Simulation summary

Experimentally, BaSe (Fm-3m) has a volume of 35.94 Å³/atom (diffraction). DFT (PBEsol) predicts that rock salt barium selenide (space group No. 225) has an average volume per atom of 35 Å^3/atom.
CHGNet 0.3.0 (machine-learned potential) predicts that rock salt zirconium nitride (under biaxial strain of -2% in the (001) plane) has a lowest ω_opt(Γ) (< 0 if imaginary) of 226.2 cm-1.
DFT (PBEsol) gives rhombohedral potassium niobate (under uniaxial strain of -0.5% in the [0001] direction) a calculated band-gap energy of 2.1 eV.
DFT (PBE) gives barium ruthenium phosphide (BaRu2P2) (space group No. 139) an average volume per atom of 20 Å^3/atom.
As measured, unstrained C (Fd-3m) has a volume of 5.67 Å³/atom (diffraction). WC gives diamond (carbon) (under biaxial strain of +1.6% in the (001) plane) an average volume per atom of 6 Å^3/atom.
DFT (PBEsol) predicts that K4HI3 (space group No. 221) has an average volume per atom of 40 Å^3/atom.
In experiments on SrC2 (I4/mmm), the volume is 19.09 Å³/atom (diffraction). MACE-MPA-0 (machine-learned potential) gives strontium carbide-I an average volume per atom of 19 Å^3/atom.
DFT (PBEsol) gives half-Heusler TiNiSb an incompressibility of 140 GPa.